Computed values

revTPSS predicts that ZrWO2 (P-6) (at 8 GPa) has a DOS within ~0.4 eV of E_F of 0.540 states/eV per atom.
PBE+D3(BJ) gives trigonal VSe2 (vanadium diselenide) (P-3m1, trigonal) a cell volume per atom of 18.8 A^3/atom.
PET-OMAD-S (machine-learned potential) gives cubic CuW2O6 (Fm-3m, cubic) an arithmetic mean of the Voigt and Reuss shear moduli of 92.20 GPa, a Hill-averaged Young's modulus of 244.8 GPa, an elastic stiffness c11 of 545.4 GPa, an elastic stiffness c12 of 81.47 GPa, an elastic stiffness c44 of 44.07 GPa and a Poisson's ratio (Voigt–Reuss–Hill average) of 0.327.
MACE-MPA-0 (machine-learned potential) predicts that LaGdRu6Sn4 (P6/mmm) has a heat of formation of -0.15 eV/atom.
r2SCAN meta-GGA gives cubic spinel germanium nitride (remark: doubtful) a directional harmonic mean hole mass ⟨1/m_h*⟩⁻¹ of 0.919 m0.
DFT (PBEsol) gives tetragonal WGeSi (I4mm, tetragonal) (+3% biaxial strain in (001), no Poisson relaxation) an average nearest-neighbour interatomic distance of 2.633 angstrom, a shortest Ge nearest-neighbour distance of 2.618 angstrom and a maximum first-shell Ge–neighbour separation r_max of 2.748 angstrom.
DFT (PBEsol) predicts that monoclinic Nb2Se3 (P21/m, monoclinic) has a DOS within ~0.2 eV of E_F of 0.510 states/eV per atom.
DFT (PBE) predicts that La2TiFeO6 (P4/mmm) has an a of 3.905 angstrom, a lattice constant c of 7.950 angstrom, a ρ_calc of 6.541 g/cm3 and an average nearest-neighbour interatomic distance of 2.096 angstrom.
PET-OMat-S (machine-learned potential) predicts that orthorhombic CoNi3Ge2Si2 (Pmm2, orthorhombic) (remark: doubtful) has a bulk modulus B of 158 GPa.
rigid-ion Morse (force field) gives alpha-LiAlO2 (R-3m) (-0.5% uniaxial strain along [0001]) a cell volume per atom of 7.9 A^3/atom. In the lab, unstrained LiAlO2 (P41212) shows a volume of 10.52 Å³/atom (diffraction).
r2SCAN meta-GGA predicts that tetragonal CdAl7 (P4/mmm, tetragonal) has a DOS within ~0.2 eV of E_F of 0.381 states/eV per atom.
HSE06 hybrid DFT gives trigonal Ge2SbScTe5 (P3m1, trigonal) (-1% [1-100] uniaxial strain) a computed band gap of 0.62 eV.
DFT (PBEsol) gives orthorhombic HfZrVN3 (Imm2, orthorhombic) (+1% isotropic strain within the (001) plane) a cell volume per atom of 10.9 A^3/atom.
DFT (PBEsol) predicts that Sc2InAlN4 (Pmmm) has a CBM effective mass of 0.26 m0.
rev-vdW-DF2 predicts that Ge8SSe7 (Pm) (+3% biaxial strain in the (001) plane) has an a of 9.006 angstrom, a lattice constant b of 3.982 angstrom, a lattice constant c of 10.82 angstrom, a ρ_calc of 4.989 g/cm3, an average nearest-neighbour interatomic distance of 2.561 angstrom and a shortest Ge nearest-neighbour distance of 2.432 angstrom.
DFT (PBE) gives an isolated sheet of SnSe2 (tin diselenide) an E_vac − E_CBM of 5.37 eV.